Simulation summary

Formula, Symmetry, Case, Theory, Remark, Result, experiment
MgNi, P4/mmm, -, r2SCAN, -, "D_calc 5.042 g/cm³; mean distance to the closest neighbouring atom 2.612 Å; lattice constant a 2.941 Å; c-axis lattice parameter 3.161 Å; ⟨dNN⟩ (Mg site, 12-fold coordination) 2.722 Å", "a = 2.997, c = 3.166 Å"
Ge3Se2Te, P2_1/m, -, r2SCAN, -, "D_calc 5.535 g/cm³; mean distance to the closest neighbouring atom 2.661 Å; lattice constant a 7.209 Å; lattice parameter b 3.996 Å; conventional-cell β 92.86 deg; ⟨dNN⟩ (Ge site, 6-fold coordination) 2.948 Å", -
LuOF, P21/c, -, r2SCAN, -, D_calc 8.737 g/cm³; mean distance to the closest neighbouring atom 2.199 Å; lattice constant a 5.471 Å; lattice parameter b 5.394 Å; c-axis lattice parameter 5.490 Å; conventional-cell β 99.86 deg, -
Sr8PtAu, C2/m, -, r2SCAN, -, D_calc 3.819 g/cm³; mean distance to the closest neighbouring atom 3.007 Å; lattice constant a 14.32 Å; lattice parameter b 9.006 Å; c-axis lattice parameter 10.22 Å; conventional-cell β 133.9 deg, -
CsCl3, R-3m, -, HSE06, -, "D_calc 1.973 g/cm³; mean distance to the closest neighbouring atom 2.588 Å; lattice constant a 5.729 Å; ⟨dNN⟩ (Cs site, 6-fold coordination) 3.544 Å", -
ScAuSe2, R3m, -, r2SCAN, -, "D_calc 7.059 g/cm³; mean distance to the closest neighbouring atom 2.590 Å; lattice constant a 3.944 Å; c-axis lattice parameter 20.95 Å; ⟨dNN⟩ (Au site, 4-fold coordination) 2.674 Å", -
VFeCoZn, F-43m, -, PBEsol, -, "D_calc 8.611 g/cm³; mean distance to the closest neighbouring atom 2.437 Å; lattice constant a 5.628 Å; ⟨dNN⟩ (Zn site, 8-fold coordination) 2.437 Å", -
Cs3AuO, Pm-3m, -, r2SCAN, doubtful, D_calc 5.169 g/cm³, -
TaSn3S4Se4, P3m1, -, rVV10, -, "D_calc 5.682 g/cm³; mean distance to the closest neighbouring atom 2.698 Å; lattice constant a 3.662 Å; c-axis lattice parameter 24.69 Å; ⟨dNN⟩ (Sn site, 6-fold coordination) 2.707 Å", -
Sr2Co3Ge, R-3m, -, PBEsol, -, "D_calc 6.972 g/cm³; mean distance to the closest neighbouring atom 2.718 Å; lattice constant a 5.321 Å; c-axis lattice parameter 12.37 Å; ⟨dNN⟩ (Co site, 12-fold coordination) 2.841 Å", -
FeRhPt4, Amm2, -, PBEsol, -, "D_calc 18.08 g/cm³; mean distance to the closest neighbouring atom 2.706 Å; lattice constant a 4.462 Å; lattice parameter b 8.193 Å; c-axis lattice parameter 4.719 Å; ⟨dNN⟩ (Pt site, 12-fold coordination) 2.731 Å", -
VTa4NbC6, P3m1, -, r2SCAN, -, "D_calc 12.05 g/cm³; mean distance to the closest neighbouring atom 2.199 Å; lattice constant a 3.131 Å; c-axis lattice parameter 15.25 Å; ⟨dNN⟩ (V site, 6-fold coordination) 2.148 Å", -
Sr2MnWO6, I4/m, -, r2SCAN, not the ground state, "D_calc 6.593 g/cm³; mean distance to the closest neighbouring atom 2.075 Å; lattice constant a 5.623 Å; c-axis lattice parameter 8.126 Å; ⟨dNN⟩ (W site, 6-fold coordination) 1.922 Å", "Sr2MnWO6 (cubic, (NH4)3FeF6 type, Fm-3m): density 6.59 g/cm³ (calculated from lattice constant)"
InZr3, I4/mmm, -, r2SCAN, -, "D_calc 7.157 g/cm³; mean distance to the closest neighbouring atom 3.090 Å; lattice constant a 4.370 Å; c-axis lattice parameter 9.439 Å; ⟨dNN⟩ (In site, 12-fold coordination) 3.174 Å", -
RuAl5, I4/mcm, -, r2SCAN, -, "D_calc 3.952 g/cm³; mean distance to the closest neighbouring atom 2.556 Å; lattice constant a 6.392 Å; c-axis lattice parameter 9.707 Å; ⟨dNN⟩ (Ru site, 10-fold coordination) 2.582 Å", -
PRhF6, R-3, -, PBEsol, -, "D_calc 4.081 g/cm³; mean distance to the closest neighbouring atom 1.725 Å; lattice constant a 5.053 Å; c-axis lattice parameter 13.68 Å; ⟨dNN⟩ (P site, 6-fold coordination) 1.632 Å", -
Sn2Bi2Te2S3, Cm, -, r2SCAN, -, D_calc 5.935 g/cm³; mean distance to the closest neighbouring atom 2.753 Å; lattice constant a 13.75 Å; lattice parameter b 5.922 Å; c-axis lattice parameter 9.671 Å; conventional-cell β 134.3 deg, -
SiGeC2, P-4m2, -, r2SCAN, -, D_calc 4.665 g/cm³; mean distance to the closest neighbouring atom 1.915 Å; average distance from Si to its 4 nearest neighbors 1.896 Å; average distance from Ge to its 4 nearest neighbors 1.969 Å, -
MgZn2Ir, Fm-3m, -, r2SCAN, -, "D_calc 10.01 g/cm³; mean distance to the closest neighbouring atom 2.655 Å; lattice constant a 6.132 Å; ⟨dNN⟩ (Zn site, 8-fold coordination) 2.655 Å", -
Pb5HgS6, P-3m1, -, HSE06, -, "D_calc 7.750 g/cm³; mean distance to the closest neighbouring atom 2.932 Å; lattice constant a 4.174 Å; c-axis lattice parameter 20.29 Å; ⟨dNN⟩ (Hg site, 6-fold coordination) 2.815 Å", -
BaBi, P-6m2, -, r2SCAN, -, D_calc 6.258 g/cm³; mean distance to the closest neighbouring atom 3.399 Å; lattice constant a 5.526 Å; c-axis lattice parameter 6.950 Å; first-shell ⟨d⟩ at the Bi site 3.163 Å, -
HfAlB4, P6/mmm, 2 + 2 superlattice, r2SCAN, -, D_calc 7.471 g/cm³; mean distance to the closest neighbouring atom 1.987 Å; lattice constant a 3.057 Å; c-axis lattice parameter 13.66 Å; average distance from Hf to its 12 nearest neighbors 2.515 Å; average distance from Al to its 12 nearest neighbors 2.398 Å, -
ordered Sr0.5Ca0.5Te, R-3m, -, r2SCAN, -, "D_calc 4.524 g/cm³; mean distance to the closest neighbouring atom 3.249 Å; lattice constant a 4.631 Å; c-axis lattice parameter 22.70 Å; ⟨dNN⟩ (Te site, 6-fold coordination) 3.276 Å", -
LaLuNb2O8, I-4, -, HSE06, -, "D_calc 6.681 g/cm³; mean distance to the closest neighbouring atom 1.950 Å; lattice constant a 5.270 Å; c-axis lattice parameter 11.23 Å; ⟨dNN⟩ (Lu site, 8-fold coordination) 2.365 Å", -
BiAs2PS6, Pm, -, r2SCAN+D3(BJ), -, D_calc 4.298 g/cm³; mean distance to the closest neighbouring atom 2.347 Å; lattice constant a 11.26 Å; lattice parameter b 3.632 Å; c-axis lattice parameter 11.43 Å; conventional-cell β 105.8 deg, -
CuInGeO4, I-4, -, PBEsol, -, "D_calc 5.146 g/cm³; mean distance to the closest neighbouring atom 1.859 Å; lattice constant a 5.131 Å; ⟨dNN⟩ (Cu site, 4-fold coordination) 2.054 Å", -
InAl3P2As2, Cmm2, -, HSE06, -, D_calc 3.697 g/cm³; mean distance to the closest neighbouring atom 2.429 Å; lattice constant a 8.017 Å; lattice parameter b 8.041 Å; c-axis lattice parameter 5.680 Å; average distance from As to its 4 nearest neighbors 2.488 Å, -
ordered Cd0.5Zn0.5Te, I-42d, -, r2SCAN, -, D_calc 5.668 g/cm³; mean distance to the closest neighbouring atom 2.699 Å; lattice constant a 6.353 Å; c-axis lattice parameter 12.57 Å; average distance from Cd to its 4 nearest neighbors 2.834 Å, -
L12 FePd3, -, under biaxial strain of +3% in the (110) plane, r2SCAN, -, D_calc 10.43 g/cm³; mean distance to the closest neighbouring atom 2.672 Å; shortest Pd–X distance (X in the first shell) 2.672 Å; longest Pd bond length in the first coordination shell 2.811 Å; (110) out-of-plane strain -2.134 %, -
HfRePtSe6, P3m1, -, r2SCAN+rVV10, -, "D_calc 8.301 g/cm³; mean distance to the closest neighbouring atom 2.577 Å; lattice constant a 3.702 Å; c-axis lattice parameter 17.42 Å; ⟨dNN⟩ (Re site, 6-fold coordination) 2.569 Å", -
Cs2MgBrClI2, Immm, -, r2SCAN, -, "D_calc 4.003 g/cm³; mean distance to the closest neighbouring atom 3.018 Å; lattice constant a 5.243 Å; lattice parameter b 5.560 Å; c-axis lattice parameter 18.76 Å; ⟨dNN⟩ (Cs site, 9-fold coordination) 3.787 Å", -
silicon(IV) sulfide, P6_322, -, r2SCAN, -, "D_calc 1.814 g/cm³; mean distance to the closest neighbouring atom 2.121 Å; lattice constant a 5.939 Å; c-axis lattice parameter 11.05 Å; ⟨dNN⟩ (S site, 2-fold coordination) 2.128 Å", "SiS2 (Ibam): density 2020 kg/m³, or 2.02 g/cm³ (298 K)"